Simulation summary

Within DFT (r2SCAN), a neutral nitrogen vacancy in Y$_{4}$N$_{3}$S (No. 166) is found to have a change of the net moment by a vacancy of 0.00 μB.
Within DFT (r2SCAN), the (0 1 0) face of BaAgIn$_{4}$ (No. 63) is found to have a surface energy of 0.54 J/m².
The (10-10) face of Ta$_{3}$SeI$_{7}$ (No. 186) was studied in the study of adsorption in HSE06 (starting from r2SCAN+rVV10's structures), where its adsorption energy of H by HSE06 equals 0.60 eV.
Within DFT (r2SCAN), CuHg$_{2}$InSe$_{4}$ (No. 31) is found to have a calculated band gap of 0.00 eV.
The (11-1) surface of IrIn (C2/m) was studied in DFT (r2SCAN), where its work function equals 4.46 eV.
BeAl$_{2}$SiN$_{4}$ (No. 121) was studied in the study of doping limits (r2SCAN, against HSE06's band edges), where its n-type doping limit below the conduction-band bottom equals 0.22 eV, its p-type doping limit above the valence-band top equals 2.49 eV and its higher doping limit equals 2.49 eV.
Cu$_{2}$ZnSiSe$_{2}$S$_{2}$ (No. 31) was studied in HSE06 with spin-orbit coupling, where its calculated band gap equals 2.29 eV.
The (012) surface of La4Ge7 (C2221) was studied in DFT (r2SCAN), where its surface energy equals 0.71 J/m².
ScPt$_{2}$In$_{7}$ (No. 139) was studied in DFT (r2SCAN), where its volume equals 22.1 Å³ per atom.
Within hybrid DFT (HSE06), ilmenite CdTiO3 (R-3) is found to have a calculated least direct gap of 4.74 eV. Experiment gives CdTiO3 (R-3) a band gap of 4.0 eV (film, 151.04 nm, UV-Vis transmission).
Mg$_{3}$Fe$_{3}$(AsO$_{4}$)$_{4}$ (No. 14) was studied in r2SCAN+U, where its volume equals 12.4 Å³ per atom.
Within DFT (r2SCAN), Zn$_{2}$GaAsN$_{4}$ (No. 31) is found to have a volume of 11.4 Å³ per atom.
The (20-21) face of Sc$_{3}$PdAl$_{3}$Si$_{2}$ (No. 189) was studied in r2SCAN+rVV10, where its surface energy equals 1.69 J/m².
Within r2SCAN+rVV10, Cu3PS4 (Pmn21) is found to have a shear modulus of 39 GPa and a Young's modulus of 103 GPa.
Within r2SCAN+rVV10, the (1 1 0) face of RbBiZnTe$_{3}$ (No. 63) is found to have a surface energy of 0.40 J/m².
Within DFT (r2SCAN), the (0 0 1) face of La$_{2}$HgO$_{2}$S$_{2}$ (No. 137) is found to have a surface energy of 0.74 J/m².
Within DFT (LDA), TiRhAs (Pnma) is found to have an energy of formation of -0.95 eV per atom.
LiTi$_{4}$O$_{8}$ (No. 8) was studied in DFT (r2SCAN), where its volume equals 11.3 Å³ per atom.
Within DFT (r2SCAN), the (0 0 1) face of Y$_{2}$GeS (No. 141) is found to have a surface energy of 0.78 J/m².
Within DFT (r2SCAN), Pd$_{2}$Al (No. 62) is found to have a shear modulus of 58 GPa and a Young's modulus of 156 GPa.
Within r2SCAN+rVV10, the (0001) face of Sb$_{2}$Se$_{2}$S (No. 166) is found to have an ionization potential of 5.41 eV.
The (011) surface of Ca2SiS4 (Pnma) was studied in r2SCAN+rVV10, where its surface energy equals 0.74 J/m².
Within DFT (r2SCAN), BaZn2(AsO4)2 (P21/c) is found to have an energy of formation of -1.89 eV per atom.
Fe$_{13}$Ge$_{2}$ (No. 2) was studied in DFT (r2SCAN), where its shear modulus equals 75 GPa and its Young's modulus equals 196 GPa.
Y$_{2}$Zr$_{2}$N$_{3}$ (No. 12) (anion: N) was studied in DFT (r2SCAN), where its energy of hydrolysis to NH3 equals -3.85 eV per H₂O.
Within DFT (r2SCAN), Ca$_{3}$Al$_{2}$Ge$_{2}$ (No. 71) is found to have a mean energy of a set of vacancies of 1.63 eV.
The (1 0 0) face of Pr$_{4}$SbTe$_{3}$ (No. 139) was studied in DFT (r2SCAN) (remark: on (100), next to Pr), where its energy of NH3's fragments side by side in r2SCAN equals -0.06 eV.
Within r2SCAN+rVV10, wurtz-stannite Cu$_{2}$MnSiSe$_{4}$ is found to have a bulk modulus of 70 GPa.
A neutral O vacancy in CuMg2IrO6 (P1) was studied in DFT (r2SCAN), where its change of the net moment by a vacancy equals 0.66 μB.
Within r2SCAN+rVV10, La2SI2 (R-3m) is found to have a density of 5.50 g/cm³, an energy above competing phases of -39 meV/atom, a cohesive energy of 4.91 eV/atom and a states at Fermi level of 0.28 per eV per atom.
Within r2SCAN+D4, Si$_{2}$Te (No. 63) is found to have an energy of formation of 0.00 eV per atom.
AgSi$_{29}$N$_{40}$ (No. 1) was studied in DFT (r2SCAN), where its calculated band gap equals 0.26 eV.